Computed values

orthorhombic Ni3FeB4 (Pmm2, no. 25)
functional: TM
magnetic moment: 0.2 μB per atom

NbMnPd6 (P4/mmm)
functional: DFT (PBEsol)
magnetic moment: 0.6 μB per atom

trigonal FeLiNa2H6 (P-3m1, no. 164), parallel magnetic moments
functional: HSE06 hybrid DFT
magnetic moment: 0.1 μB per atom

monoclinic Al2FeSr (P2_1/m, no. 11)
functional: optB88-vdW
magnetic moment: 0.0 μB per atom

rhombohedral CoMo (R-3m, no. 166)
functional: rSCAN
remark: not the ground state
magnetic moment: 0.8 μB per atom

UGa3 (P4/mmm)
functional: PBEsol+SOC
remark: not the ground state
magnetic moment: 0.0 μB per atom

tetragonal FeCs2F5 (P4/mmm, no. 123)
functional: r2SCAN meta-GGA
magnetic moment: 0.0 μB per atom

orthorhombic Pd3Rh (Pmmm, no. 47)
functional: vdW-DF-cx
remark: doubtful
magnetic moment: 0.2 μB per atom

cubic CuCo4Zr (F-43m, no. 216), parallel magnetic moments
functional: PBEsol+SOC
magnetic moment: 0.7 μB per atom

K6Fe2O5 (Cm), +1.6% uniaxial strain along [001], other dimensions held
functional: r2SCAN meta-GGA
magnetic moment: 0.0 μB per atom

WCrSi4C6 (P3m1), +0.8% biaxial strain in the (0001) plane
functional: DFT (PBEsol)
magnetic moment: 0.2 μB per atom

monoclinic iron monosilicide (FeSi) (P2_1/c, no. 14)
functional: vdW-DF2
magnetic moment: 0.4 μB per atom
measured: FeSi (phase not stated): saturation moment per atom = 0.1 μB (5 K, disordered alloy, per Fe atom, magnetisation measurements)

VMoS2Se2 (R3m), -2.4% biaxial strain in the (0001) plane, other dimensions held
functional: r2SCAN+D3(BJ)
magnetic moment: 0.2 μB per atom

rhombohedral PdCo (R-3m, no. 166), under 3 GPa
functional: DFT-LDA
magnetic moment: 1.1 μB per atom
measured: PdCo (alloy, Fm-3m) at ambient pressure: saturation moment per atom = 1.165 μB (magnetic induction)

Nb2Co3Zn2 (R-3m), spins alternating (10-10) planes
functional: HISS
magnetic moment: 0.0 μB per atom

corundum-type divanadium trioxide, under 6 GPa
functional: SCAN+rVV10
magnetic moment: 0.8 μB per atom

tetragonal Al5Mn2Sc (I4/mmm, no. 139), under biaxial strain of +1.6% in the (001) plane
functional: DFT (PBEsol)
magnetic moment: 0.0 μB per atom

orthorhombic TiZrSc6 (Pmm2, no. 25)
functional: r2SCAN meta-GGA
magnetic moment: 0.4 μB per atom

cubic AlCoRuNb (F-43m, no. 216)
functional: LAK
magnetic moment: 0.2 μB per atom

CrAlF6 (P4/mmm), spins parallel
functional: PBEsol+U
magnetic moment: 0.4 μB per atom

V2CrGaO6 (R3)
functional: vdW-DF-C09
magnetic moment: 0.1 μB per atom

FeRhPd2 (P4/mmm)
functional: v2-sregTM
magnetic moment: 1.2 μB per atom

orthorhombic Co5Ge3 (Cmmm, no. 65), under biaxial strain of -1.2% in the (010) plane
functional: GAM
magnetic moment: 0.2 μB per atom

orthorhombic Ni5Zn (Cmmm, no. 65), uniaxially strained by -3% along [100]
functional: HSE06 hybrid DFT
remark: doubtful: the cells may be in different spin or electronic states, so their differences needn't come from the stated change
magnetic moment: 0.6 μB per atom

Heusler Co2MnGe, under biaxial strain of +2% in the (111) plane
functional: HISS
magnetic moment: 2.0 μB per atom
measured: unstrained Co2MnGe (Fm-3m): saturation moment per atom = 1.28 μB

tetragonal Fe2UP2 (P4/nmm, no. 129), under biaxial strain of +1.5% in the (001) plane
functional: PBEsol+SOC
magnetic moment: 0.0 μB per atom

FePtSi (P63/mmc), on the lattice of FeNiSi
functional: DFT (PBEsol)
magnetic moment: 0.1 μB per atom

tetragonal AgFeCaSi2 (I-4m2, no. 119)
functional: r2SCAN meta-GGA
remark: not the ground state
magnetic moment: 0.6 μB per atom

FeCo4Mn (P6/mmm)
functional: DFT (PBEsol)
magnetic moment: 1.9 μB per atom

trigonal VHf2S2Se4 (P-3m1, no. 164), uniaxially strained by -0.8% along [0001]
functional: rVV10
magnetic moment: 0.1 μB per atom

wolframite-type nickel(II) molybdate (P2/c, no. 13), under biaxial strain of -2% in the (001) plane
functional: HSE06 hybrid DFT
magnetic moment: 0.3 μB per atom

orthorhombic Ir3Co3Cr2 (Fmmm, no. 69), uniaxially strained by +1.5% along [100]
functional: r2SCAN meta-GGA
remark: doubtful
magnetic moment: 0.0 μB per atom